First-principles data

When cubic barium stannate (No. 221) is calculated with MACE-MPA-0 (machine-learned potential), the atomic volume is 15 Å^3/atom. In the lab, BaSnO3 (Pm-3m) shows a volume of 13.87 Å³/atom (diffraction).
We ran GGA-PBEsol on rhombohedral Ni₇Zr₃HfGe₆ (No. 166) and found that its DOS within ~0.4 eV of E_F is 0.763 states/eV per atom.